DFT results

* Al₂AgTi (space group P4/mmm), at 4.5 GPa: LDA atomic volume 15 Å³ per atom
* rhombohedral perovskite AlBiO₃: HSE06 theoretical minimum direct energy gap 4.113 eV
* PbPd₂Li (space group Fm3̄m): PBEsol atomic volume 16 Å³ per atom; vs experiment: volume = 16.26 Å³/atom (diffraction)
* La3AgSiS7 (space group P63), -1.5% biaxial strain in the (0001) plane, other dimensions held: PBE+D3(BJ) reciprocal of the direction-averaged inverse hole effective mass 1.128 m_0
* Mo₅TaN₆ (space group C2/m): PET-MAD-S 1.6 (machine-learned potential) bulk modulus 282 GPa
* LaTiNO2 (space group Pmma): PBEsol average electron effective mass 0.44 m_0
* silver tetrafluoroaurate (AgAuF₄) (space group I4/mcm): PBE density 6.644 g cm⁻³, ⟨dNN⟩ 2.077 angstrom, unit-cell edge length a 5.899 angstrom, unit-cell parameter c 10.94 angstrom, mean bond length between the Ag site and its 8 nearest neighbours 2.572 angstrom; vs experiment: a = 5.791, c = 10.817 Å (synchrotron powder XRD)
* Zn₇MgO₈ (space group P3m1): PBEsol atomic volume 12 Å³ per atom
* zincblende gallium(III) nitride: GW (G0W0@LDA) theoretical E_gap 3.1 eV; vs experiment: band gap = 3.3 eV (zincblende, direct)
* KFeF4 (space group Cmcm): PBE+U unit-cell edge length a 3.982 angstrom, lattice parameter b 12.46 angstrom, unit-cell parameter c 7.755 angstrom
* W3MoSe4Te4 (space group Pm), -1.2% uniaxial strain along [100]: rev-vdW-DF2 first-shell Se bond distance (max.) 2.563 angstrom, average transverse strain 0.234 %
* In₅N₂As₃ (space group C2): PBEsol atomic volume 22 Å³ per atom